{"compound": "BaSrF₂I₂", "space_group": "R3̄m", "method": "WC", "calculated lowest direct band-gap energy E_dir [eV]": 2.586}
{"compound": "α-quartz silicon(IV) oxide", "system": "(0001)-plane biaxial strain: -1.2%", "measured": "unstrained SiO2 (P42/mnm): optical gap 8.75 eV (single crystal, 290 K, optical absorption threshold)", "method": "revPBE", "calculated lowest direct band-gap energy E_dir [eV]": 6.301}